DFT results

At the PBEsol level, Ag2PtH4 in #139 shows a V/N of 10.5 Å3/atom.
According to AM05, CsCl-type MnZn has a V/N of 12.9 Å3/atom. As measured, it has a volume of 14.47 Å³/atom (diffraction).
According to Stillinger-Weber (force field), ordered HgS0.5Te0.5 in #156 (-1% [0001] uniaxial strain) has a V/N of 28.9 Å3/atom.
According to PBEsol, rutile hafnium dioxide in #136 (at p = 6 GPa) has a V/N of 12.0 Å3/atom. In experiments on HfO2 (P21/c) at ambient pressure, the volume is 11.53 Å³/atom (diffraction).